Computed values

ordered Sn₀.₂₅Si₀.₃₇₅Ge₀.₃₇₅ (space group Pm), (1+1) SL; GGA-PBE; theoretical density 4.447 g/cc; mean nearest-neighbour distance 2.466 Å; a-axis lattice constant 6.822 Å; cell parameter along the b axis 4.124 Å; lattice constant c 7.163 Å; β (conventional cell) 90.10 deg
NiPtAg₂Cu₄ (space group P4/mmm), (2+2) SL; SevenNet-0 (machine-learned potential) (remark: doubtful: it relaxed to a cell whose proportions differ from the given one's by over 8%); average volume per atom 14 Å³/atom
NbS₂ (niobium(IV) sulfide), two-dimensional structure, two monolayers in the same orientation, sulfur above sulfur; rev-vdW-DF2; a-axis lattice constant 3.324 Å; mean nearest-neighbour distance 2.476 Å; z_max − z_min of the atomic positions 9.634 Å; center-to-center interlayer distance 6.497 Å
ordered YTa₀.₅Nb₀.₅O₄ (space group P4̄m2), (2+2) SL; GGA-PBE; heat of formation -3.2 eV/atom
InScGaAlO₆ (space group R3), (1+1) SL; GGA-PBEsol; hole effective mass m_h* harmonically averaged over directions 1.626 m0
ScYInGaN₄ (space group R3m), (1+1) SL; GGA-PBEsol; calculated electronic band gap 0.9 eV
PtTeSe (space group P3m1); GGA-PBEsol; average volume per atom 22 Å³/atom
WTe₂ (tungsten(IV) telluride), two-dimensional structure, bilayer, 180° twist, Te above a hollow site; HSE06@PBE (remark: doubtful: the step to a band edge, which was taken from another method's bands, may not hold here); E_vac − E_CBM 3.2 eV
K₂Cu₂MnCdS₄ (space group P4̄m2), (1+1) SL; GGA-PBEsol; magnetic moment per atom 0.5 Bohr magnetons per atom
ordered Hf₀.₇₅Ti₀.₂₅ (space group P4/mmm); GGA-PBE; average volume per atom 21 Å³/atom
BiSbSeTe₂, two-dimensional structure, bilayer, one layer rotated by 180°, Te directly above Bi; PBE+D3 (remark: doubtful); ionization potential (IP) 5.8 eV
Re₆GaIr (space group P4/mmm), (1+1) SL; r²SCAN; heat of formation 0.1 eV/atom
Rh2SiGe (space group P21/c), 2 + 2 superlattice; SevenNet-0 (machine-learned potential); G_VRH 32.60 GPa; aggregate Young's modulus Y (VRH) 90.36 GPa; ν (Hill average) 0.386; polycrystalline P-wave velocity 4.515 km/s; isotropic aggregate V_S 1.945 km/s; elastic Debye temperature θ_D 266.7 K
ordered AlP₀.₅As₀.₂₅Sb₀.₂₅ (space group I4̄); RPBE+D3 (remark: doubtful); electron effective mass m* 0.27 m0
HfSn₃Se₄S₄ (space group R3m), (1+1) SL; r²SCAN; electron effective mass m* 0.39 m0
Li₄Ag₂BiSb (space group P4̄m2), (1+1) SL; PET-OMat-S (machine-learned potential); B_0 42 GPa
ScSbTe₃, two-dimensional structure; DFT-LDA (remark: doubtful); E_vac − E_CBM 3.5 eV
Zr₂N (space group P4₂/mnm); GGA-PBEsol; density of states within about 0.4 eV of the Fermi energy 0.508 states/eV per atom
ordered Hf₀.₅Ti₀.₅C (space group C2/m); PET-OMat-S (machine-learned potential); elastic Debye temperature θ_D 608.7 K
BiSbSe₂Te, two-dimensional structure, bilayer, 180° twist, Se on top of Se; PBE+D3; ionization potential (IP) 5.4 eV
HfTiSi2O8 (space group Cmmm), 1 + 1 superlattice; r²SCAN; hole effective mass m_h* harmonically averaged over directions 1.796 m0
rock-salt hafnium(III) nitride; GGA-PBEsol; density of states within about 0.4 eV of the Fermi energy 0.287 states/eV per atom
ordered Sn₀.₅Si₀.₅O₂ (space group P4̄2₁m); MACE-MPA-0+D3(BJ) (machine-learned potential); average volume per atom 10 Å³/atom
Na₂GeO₃ (sodium metagermanate) (space group Cmc2₁); DFT-LDA; average volume per atom 13 Å³/atom; vs observed: volume 13.83 Å³/atom (diffraction)
ordered CdS₀.₅Te₀.₂₅Se₀.₂₅ (space group P4̄m2), (1+1) SL; PET-MAD-S 1.6 (machine-learned potential); elastic tensor component C44 22.85 GPa
ordered Mo₀.₅W₀.₅O₃ (space group R3̄m), (2+2) SL; GGA-PBE (remark: doubtful: the gap is so narrow that the bands may be inverted); electron effective mass m* 0.22 m0
FeRuCo3Ni3 (space group Pmm2), 2 + 2 superlattice; GGA-PBE; average volume per atom 11 Å³/atom
CoNiGeSi (space group Pmm2); rSCAN (remark: doubtful: it includes the strain energy of another functional's geometry); heat of formation -0.2 eV/atom
GaSe (gallium monoselenide), two-dimensional structure; HSE; E_vac − E_CBM 3.3 eV
ZrNbN₂ (space group P4/mmm); DFT-LDA; density of states within about 0.4 eV of the Fermi energy 0.415 states/eV per atom
hcp Ni (space group P63/mmc); GGA-PBE (remark: doubtful); magnetic moment per atom 0.6 Bohr magnetons per atom; vs observed: Ni (Fm-3m): saturation moment per atom 0.6 μB (bulk value)
RbNbO₃ (rubidium niobate) (space group P4mm); HSE06@PBE; calculated electronic band gap 3.6 eV